Simulation summary

Calculations on intermetallic Pd$_{5}$Pt$_{5}$Al$_{2}$ (space group C2/m, No. 12) with r2SCAN meta-GGA yield a theoretical bandgap energy of 0.0 eV.
Calculations on Mg4Hg11VS16 (space group Fmm2) with HSE06 hybrid DFT yield a theoretical bandgap energy of 0.3 eV.
With HSE06 hybrid DFT, we obtain for the copper mercury gallium selenide CuHg$_{2}$GaSe$_{4}$ (space group I$\bar{4}$2m, No. 121) a theoretical bandgap energy of 0.5 eV.
Calculations on tetragonal SiS2 (space group I-42d) with HSE06 hybrid DFT yield a theoretical bandgap energy of 4.2 eV.
Calculations on the yttrium titanium nitride Y$_{4}$TiN$_{5}$ (space group I4, No. 79) with r²SCANh yield a theoretical bandgap energy of 0.0 eV.
With HSE06 hybrid DFT, we obtain for the tantalum vanadium iodide TaVI$_{6}$ (space group P$\bar{3}$1m, No. 162) a theoretical bandgap energy of 0.9 eV.
When Ca2CdAs2 (Cm) is measured, the band gap is 1.0 eV (UV/vis absorption). Calculations on the calcium cadmium arsenide Ca$_{2}$CdAs$_{2}$ (space group Cm, No. 8) with HSE06 hybrid DFT yield a theoretical bandgap energy of 1.4 eV.
Calculations on the magnesium cadmium selenide Mg$_{2}$CdSe$_{3}$ (space group C2/c, No. 15) with r²SCAN+rVV10 yield a theoretical bandgap energy of 1.1 eV.
With HSE06 hybrid DFT, we obtain for the cadmium lead arsenide Cd$_{2}$PbAs$_{4}$ (space group Pnma, No. 62) a theoretical bandgap energy of 0.1 eV.
Calculations on AsBiSe (space group Pnma, No. 62) with HSE06 with spin-orbit coupling yield a theoretical bandgap energy of 0.1 eV.
With HSE06 hybrid DFT, we obtain for ordered Mg$_{0.8}$Cd$_{0.2}$Te (space group P3m1, No. 156) a theoretical bandgap energy of 2.5 eV.
With r²SCANh, we obtain for the zirconium cadmium antimonide ZrCd$_{7}$Sb$_{16}$ (space group C2, No. 5) a theoretical bandgap energy of 0.0 eV.
With HSE06 hybrid DFT, we obtain for the lanthanum tantalum oxide LaTaO$_{4}$ (space group Cmc2$_{1}$, No. 36) a theoretical bandgap energy of 4.9 eV.
Calculations on Zr9W4B (space group P63/mmc) with DFT-LDA yield a theoretical bandgap energy of 0.0 eV.
Calculations on B$_{2}$CaHfO$_{6}$ (space group R$\bar{3}$, No. 148) with an optimally tuned hybrid with spin-orbit coupling yield a theoretical bandgap energy of 8.5 eV.
Calculations on CrZr24W7N48 (space group Cm) with HSE06 hybrid DFT yield a theoretical bandgap energy of 2.5 eV.